* ordered RuGe0.75Si0.25 (R3, rhombohedral): AM05 (remark: doubtful: the gap is so narrow that the bands may be crossed or inverted) calculated band gap 0.1 eV
* Bi1 Mg2 Rb2 Sb1 (P4mm, tetragonal), under uniaxial strain of +1% in the [001] direction: GW (G0W0 from PBE) calculated band gap 0.9 eV
* wurtzite GaN, uniaxial [1-100] strain of +2%, laterally clamped: GGA-PBE calculated band gap 1.8 eV [observed: unstrained GaN (wurtzite, P63mc): band gap 3.51 eV (2 K)]
* RbLiF2 (C2/c), +1% uniaxial strain along [100]: HSE06@PBE calculated band gap 8.6 eV
* Co1 Fe1 Mn1 Ni1 (Pmmm, orthorhombic), under uniaxial strain of +1% in the [100] direction: GGA-PBEsol calculated band gap 0.0 eV
* Cd2 Mg1 Se3 (P3m1, trigonal): r²SCAN+D4 calculated band gap 1.5 eV
* Ga3AlSb4 (Pmm2): HSE06@PBE (remark: doubtful: the step to a band edge, which was taken from another method's bands, may not hold here) calculated band gap 0.9 eV
* rock-salt LiCl: rSCAN calculated band gap 7.2 eV [observed: band gap 9.4 eV]
* ordered Sn0.5Ge0.5Sb2Te4 (C2/m, monoclinic): rVV10 calculated band gap 0.2 eV
* ordered Sn0.5Si0.5O2 (C2, monoclinic), fixed GeSiO4 cell: vdW-DF calculated band gap 2.2 eV
* perite (PbBiO2Cl): GGA-PBEsol calculated band gap 1.9 eV [observed: optical gap 2.45 eV (at an unstated temperature, by diffuse reflectance, on a powder)]
* LiBiO3 (R-3): r²SCAN0 calculated band gap 3.6 eV [observed: LiBiO3 (Pccn): optical gap 1.8 eV (diffuse reflectance)]
* Pb4 S5 Sb2 Te2 (R-3m, rhombohedral), under uniaxial strain of -2.4% in the [1-100] direction: HSE06 calculated band gap 0.6 eV
* K1 La1 O6 Zr2 (I-42m, tetragonal), +4.5% equibiaxial strain in (100): GGA-PBE calculated band gap 3.4 eV
* wurtzite-derived ZnSiN2, under uniaxial strain of -1% in the [001] direction: HSE06 calculated band gap 5.0 eV
* Cu2 Fe1 S4 Sn1 (Fmm2, orthorhombic), under uniaxial strain of +0.5% in the [100] direction: PBE0 calculated band gap 1.9 eV [observed: unstrained Cu2 Fe1 S4 Sn1 (I-42m): optical gap 1.33 eV (powder, solvothermal spheres 0.4-0.6 um, approximate value)]